1. KLa$_{5}$Th$_{2}$O$_{2}$ (C2/m): r2SCAN+rVV10 largest atomic moment 0.19 μB, magnetisation 0.00 T, size of the spin polarisation at Fermi level 0.00 %, lead of parallel spins over the best other order -38 meV per magnetic atom
2. Ta$_{2}$Co$_{3}$IrGa$_{2}$ (P$\bar{4}$m2): r²SCAN largest atomic moment 1.49 μB, magnetisation 0.43 T, size of the spin polarisation at Fermi level 100 %, lead of parallel spins over the best other order 52 meV per magnetic atom
3. Co$_{5}$Pt$_{4}$ (P4/mmm): r²SCAN largest atomic moment 2.20 μB, magnetisation 1.15 T, size of the spin polarisation at Fermi level 60 %, lead of parallel spins over the best other order 52 meV per magnetic atom
4. V$_{3}$Tc$_{2}$Al (Cmmm): r²SCAN (remark: the magnetic order is undecided) largest atomic moment 0.89 μB, magnetisation 0.23 T, size of the spin polarisation at Fermi level 64 %, lead of parallel spins over the best other order 1 meV per magnetic atom
5. CuNi$_{40}$IrTe$_{32}$ (Pm): r²SCAN (remark: the magnetic order is undecided) largest atomic moment 0.51 μB, magnetisation 0.04 T, size of the spin polarisation at Fermi level 0.00 %, lead of parallel spins over the best other order -2 meV per magnetic atom
6. Nb$_{20}$Co$_{3}$Pt$_{6}$Al (Pm): r²SCAN largest atomic moment 1.52 μB, magnetisation 0.05 T, lead of parallel spins over the best other order -11 meV per magnetic atom
7. Ti$_{2}$CoSi$_{2}$ (C2/m): r²SCAN largest atomic moment 0.69 μB, magnetisation 0.00 T, size of the spin polarisation at Fermi level 0.00 %, lead of parallel spins over the best other order -13 meV per magnetic atom
8. VMoO$_{5}$ (Pnma): r2SCANh (remark: the magnetic order is undecided) largest atomic moment 0.67 μB, magnetisation 0.13 T, lead of parallel spins over the best other order 0.0 meV per magnetic atom; vs lab value: VMoO5 (P4/n): ordered moment 0.41 μB (for V, 2 K, neutron powder diffraction)
9. Na$_{5}$TlCo$_{2}$Hf$_{2}$V$_{6}$O$_{24}$ (C2/c): r²SCAN largest atomic moment 2.55 μB, magnetisation 0.14 T, lead of parallel spins over the best other order 1 meV per magnetic atom
10. FeNb$_{2}$O$_{6}$ (P4$_{2}$/mnm): r2SCAN+U largest atomic moment 3.49 μB, magnetisation 0.00 T, lead of parallel spins over the best other order -3 meV per magnetic atom; vs lab value: FeNb2O6 (Pbcn): ordered moment 3.87 μB (for Fe, 4.2 K)
11. CaCo$_{2}$O$_{4}$ (I4$_{1}$/a): r2SCAN+U largest atomic moment 1.79 μB, magnetisation 0.00 T, lead of parallel spins over the best other order -31 meV per magnetic atom
12. TiNb$_{3}$S$_{6}$ (P6$_{3}$/mcm): r2SCAN+rVV10 (remark: the magnetic order is undecided) largest atomic moment 0.77 μB, magnetisation 0.07 T, size of the spin polarisation at Fermi level 82 %, lead of parallel spins over the best other order 1 meV per magnetic atom
13. Al$_{3}$VO$_{6}$ (R3): r2SCAN+U largest atomic moment 1.53 μB, magnetisation 0.00 T, lead of parallel spins over the best other order -2 meV per magnetic atom
14. orthorhombic perovskite NaUO$_{3}$: r²SCAN largest atomic moment 0.91 μB, magnetisation 0.00 T, lead of parallel spins over the best other order -10 meV per magnetic atom; vs lab value: ordered moment 0.2 μB (for U, low-temperature neutron powder diffraction)
15. Cr8PaSn8As7O48 (C2): r2SCAN+U (remark: the magnetic order is undecided) largest atomic moment 2.43 μB, magnetisation 0.00 T, lead of parallel spins over the best other order -0.9 meV per magnetic atom
16. Nb$_{2}$TeBr$_{3}$ (C2/m): r2SCAN+D4 largest atomic moment 0.79 μB, magnetisation 0.00 T, lead of parallel spins over the best other order -50 meV per magnetic atom